{"formula": "phi-AgIn2", "sg": "I4/mcm", "case": "(101) surface plane, 4.4 Å thick film", "experiment": "bulk AgIn2 (C16, I4/mcm): band gap 0 eV (a metal, no gap)", "xc": "DFT-r2SCAN", "computed band gap [eV]": 0.00}
{"formula": "YSc2N3", "sg": "P-3m1", "case": "(10-10) surface plane, 11.3 Å thick film", "xc": "DFT-PBEsol", "work function [eV]": 3.65}
{"formula": "ZrMn4Al8", "sg": "I4/mmm", "case": "Ga substituting for Al (14-fold site), 12.5% Ga", "xc": "DFT-r2SCAN", "lattice parameter a [angstrom]": 8.627, "c lattice constant [angstrom]": 4.850, "mean distance between the dopant and its 14 nearest neighbours [angstrom]": 2.828, "change in average atomic volume [%]": -0.071}
{"formula": "TaIrTe4", "case": "sheet", "xc": "DFT-PBEsol", "remark": "doubtful", "work function [eV]": 4.41}
{"formula": "SnSi2CGe2", "sg": "Imm2", "case": "(100) surface, 7.7 Å film", "xc": "DFT-PBE", "surface energy per unit area [J m⁻²]": 1.05}
{"formula": "Ni3Al4", "sg": "R-3m", "xc": "DFT-r2SCAN", "DOS within ~0.4 eV of E_F [states/eV per atom]": 0.542}
{"formula": "TaNb3O10", "sg": "P1", "xc": "DFT-PBEsol", "electron effective mass m* [m₀]": 1.34}
{"formula": "Zn2NCl", "sg": "R3m", "case": "atomically thin sheet, 1-layer", "experiment": "bulk Zn2NCl (Pna21): band gap 3.21 eV", "xc": "PBEsol+D3(BJ)", "computed band gap [eV]": 0.48}
{"formula": "Al2NP", "sg": "P3m1", "xc": "DFT-r2SCAN", "remark": "doubtful: it includes the strain energy of another functional's geometry", "enthalpy of formation [eV atom⁻¹]": -0.84}
{"formula": "delafossite AgAlO2", "sg": "R-3m", "case": "(11-20) surface plane, 4.3 Å thick film", "xc": "HSE06@PBE", "computed direct band gap [eV]": 2.820}
{"formula": "AgAuCuSn", "sg": "P3m1", "case": "(11-20) surface, 6.3 Å film", "xc": "PBE+D3", "work function [eV]": 4.36}
{"formula": "BeCd3Zn2S6", "sg": "P3m1", "case": "neutral Zn on the Cd site (site 2 of 3), 36-site supercell, all Δμ = 0 relative to the elemental phases", "xc": "DFT-r2SCAN", "remark": "doubtful: the cells may differ in a second way, such as a distortion that only some of them made, so their differences needn't come from the stated change", "formation energy [eV]": -0.61}
{"formula": "diamond-cubic Ge", "sg": "Fd-3m", "case": "(110) surface plane, 10.2-Å-thick slab passivated with hydrogen", "xc": "DFT-PBEsol", "computed direct band gap [eV]": 0.846}
{"formula": "TiBr3", "sg": "R-3", "case": "sheet, 1 layer", "xc": "PBE+D3(BJ)", "magnetic moment per atom [μB/atom]": 0.25}
{"formula": "ThTi2O6", "sg": "C2/c", "experiment": "a = 10.799, b = 8.57, c = 5.192 Å (single crystal, single-crystal XRD, on the paper's own axes)", "xc": "DFT-r2SCAN", "lattice parameter a [angstrom]": 10.82, "cell parameter along the b axis [angstrom]": 8.594, "c lattice constant [angstrom]": 5.199, "angle β between the conventional lattice vectors a and c [°]": 115.1}
{"formula": "Ga4Al3As7", "sg": "P1", "case": "Se-for-As substitution (site 6 of 7), 1 of 14 replaced", "xc": "DFT-PBE", "remark": "doubtful: it includes the strain energy of another functional's geometry", "substitution energy E_sub [eV]": 0.38}
{"formula": "cubic ZnSe", "case": "(110) surface plane, 4.0 Å thick film", "experiment": "electron affinity 4.12 eV ((110) face, photoemission ionisation energy minus band gap)", "xc": "PBE+D3", "E_vac − E_CBM [eV]": 3.24}
{"formula": "PbSiGe2", "sg": "I-42d", "xc": "DFT-PBE", "computed band gap [eV]": 0.00}
{"formula": "ZrTiC2", "sg": "R-3m", "case": "(11-20) surface, 4.8 Å film", "xc": "DFT-PBE", "work function [eV]": 3.68}
{"formula": "In6Se5S", "sg": "Cm", "case": "atomically thin sheet, 1-layer", "xc": "rev-vdW-DF2", "enthalpy of formation [eV atom⁻¹]": -0.45}
{"formula": "ilmenite-type MgSiO3", "case": "(10-11) surface plane, 8.0 Å thick film", "xc": "PBE+D3(BJ)", "IP [eV]": 5.27}
{"formula": "In2NAs", "sg": "P3m1", "case": "Si substituting for N (site 1 of 2), 25% Si", "xc": "r2SCAN+D3(BJ)", "DOS within ~0.4 eV of E_F [states/eV per atom]": 0.157}
{"formula": "Mg3Cd", "sg": "Pm-3m", "case": "(111) surface plane, 7.5 Å thick film", "xc": "SevenNet-0 (machine-learned potential)", "surface energy per unit area [J m⁻²]": 0.50}
{"formula": "Cd2Hg2Se3Te", "sg": "Pm", "case": "neutral vacancy on the Te sublattice, calculated in a cell of 32 atoms", "xc": "PBE+D4", "computed maximum gap around the Fermi energy [eV]": 0.702, "computed gap between the highest occupied and lowest unoccupied levels [eV]": 0.702}